Computed values

r2SCAN meta-GGA predicts that CoAs2 in No. 61 has a cell volume per atom of 15.2 Å^3/atom. In the lab, CoAs2 (P21/c) shows a volume of 15.42 Å³/atom (diffraction).